Simulation summary

At the PBE0 level, CuB₂O₄ [#122] shows an electronic part of the relative permittivity (εel) of 3.13.

According to HISS, Bi₃O₄Cl [#15] (at the r²SCAN equilibrium geometry) has a calculated minimum direct energy gap of 4.15 eV.

According to OFR2, hcp Cd has a V/N of 21.3 Å3/atom. In the lab, it shows a volume of 21.59 Å³/atom (diffraction).

At the MS2 level, HgBaS₂ [#26] shows a ΔHf of -1.30 eV/atom.

At the PBE0 level, antifluorite Be2B [Fm-3m] shows an elastic modulus C33 of 244 GPa, an elastic modulus C44 of 130 GPa and an elastic modulus C66 of 130 GPa.

According to BEEF-vdW, Li2WO3(TeO3) [P21/c] has a length of lattice vector a of 5.447 Å, a b-axis length of 13.386 Å, a cell length c of 8.618 Å and a ∠(a, c) of 124.76 °.

At the revPBE+D3 level, KIO₄ [#88] shows a ΔHf of -0.70 eV/atom. When it is measured, the formation enthalpy is -467.2 kJ/mol, or -0.807 eV/atom (298 K).

At the LDA level, Ga₂MgS₄ [#15] shows a ΔHf of -0.95 eV/atom.

According to optB88-vdW, C15 Al₂Ca [#227] has a bulk modulus B0 of 57 GPa. Measurements on it find a bulk modulus of 47 GPa.

According to vdW-DF-cx, Ruddlesden–Popper Ti₂Sr₃O₇ [#139] has a length of lattice vector a of 3.892 Å and a cell length c of 20.283 Å. In experiments on Ti2Sr3O7 (I4/mmm), a = 3.898, c = 20.341 Å (powder, 300 K, X-ray diffraction).

At the AM05 level, zinc-blende GaAs shows a longitudinal acoustic velocity (vL) of 4.89 km/s, a shear-wave speed of 2.89 km/s and a Debye temperature θD of 333 K. In the lab, it shows a longitudinal speed of sound of 5150 m/s, or 5.15 km/s, a transverse speed of sound of 3.35 km/s (300 K) and a Debye temperature of 350 K.

At the BEEF-vdW level, W₂BiErO₉ [#62] shows a length of lattice vector a of 32.383 Å, a b-axis length of 5.707 Å and a cell length c of 3.997 Å. As measured, it has a = 32.112, b = 5.64, c = 3.958 Å (293 K, diffraction, on the paper's own axes).

According to r2SCAN+D3, FeV2O4 [Fd-3m] (remark: D3 may have made this false) has an elastic modulus C33 of 292 GPa, an elastic modulus C44 of 70.2 GPa and an elastic modulus C66 of 70.2 GPa.

At the r2SCAN+D3 level, brownmillerite-type Co₂Sr₂O₅ [#46] shows a V/N of 13.2 Å3/atom. Measurements on Co2Sr2O5 (Ima2) find a volume of 13.36 Å³/atom (diffraction).

According to HSE06, Ir₂S₃ [#60] has a calculated minimum direct energy gap of 1.86 eV.

According to GGA-PBE, tetragonal Mn2B [I4/mcm] has a V/N of 8.9 Å3/atom. In experiments on it, the volume is 9.29 Å³/atom (diffraction).

According to r²SCAN, spinel Ni₃S₄ has a net spin moment of 0.02 Bohr magnetons per atom.

According to vdW-DF-cx, Heusler-type Mn₃Si has a V/N of 10.8 Å3/atom. As measured, it has a volume of 11.71 Å³/atom (diffraction).

At the r²SCAN level, AlB2-type TaB₂ [#191] shows a length of lattice vector a of 3.090 Å and a cell length c of 3.306 Å. As measured, it has a = 3.096, c = 3.224 Å (polycrystal, X-ray diffraction).

At the r2SCAN+D3 level, C15 Cr₂Nb shows a V/N of 13.6 Å3/atom. Measurements on it find a volume of 14.13 Å³/atom (diffraction).

According to HSE06+D3, InNaO₂ [#166] has a ΔHf of -1.80 eV/atom.

At the RPBE level, orthorhombic bixbyite Mn₂O₃ shows a ΔHf of -1.55 eV/atom. When it is measured, the formation enthalpy is -958 kJ/mol, or -1.99 eV/atom (orthorhombic).

At the vdW-DF3-opt2 level, MnLuO₃ [#185] shows an isotropic modulus of rigidity of 75.2 GPa, an isotropic Young's modulus of 196 GPa, an isotropic Poisson ratio ν of 0.306, an elastic modulus C11 of 228 GPa, an elastic modulus C12 of 118 GPa and an elastic modulus C13 of 128 GPa.

According to HSE06, smithsonite (ZnCO₃) [#167] has a ΔHf of -1.50 eV/atom. Measurements on ZnCO3 (R-3c) find a formation enthalpy of -195.5 kcal/mol (298 K).

According to r²SCAN, InAgCs₂Cl₆ double perovskite [#225] has a ΔHf of -1.68 eV/atom.

According to RPBE, andradite garnet Fe₂Ca₃Si₃O₁₂ has a ΔHf of -2.38 eV/atom. When it is measured, the formation enthalpy is -5771 kJ/mol (andradite, 298 K).

According to HSE06+D3, ceria (CeO₂) [#225] has an elastic modulus C33 of 417 GPa, an elastic modulus C44 of 63.5 GPa and an elastic modulus C66 of 63.5 GPa. Experiment gives CeO2 (Fm-3m) a C44 of 60 GPa (Brillouin scattering).

According to GGA-PBE, WCa₃O₆ [#14] has a calculated minimum direct energy gap of 3.40 eV.

According to r²SCAN, SbF3 [Ama2] has a ΔHf of -2.48 eV/atom. Experiment gives it a formation enthalpy of -216.6 kcal/mol (298 K).

According to HSE06+D3, Zn3As2 [P42/nmc] has a calculated band gap of 0.61 eV. Experiment gives Zn3As2 (tetragonal) a band gap of 0.93 eV (300 K).

According to LDA, Zn₃P₂S₈ [#118] has a V/N of 19.9 Å3/atom. Experimentally, it has a volume of 21.31 Å³/atom (diffraction).

According to BEEF-vdW, antifluorite K₂S has a length of lattice vector a of 7.522 Å. In the lab, it shows a = 7.39 Å (fluorite, X-ray diffraction).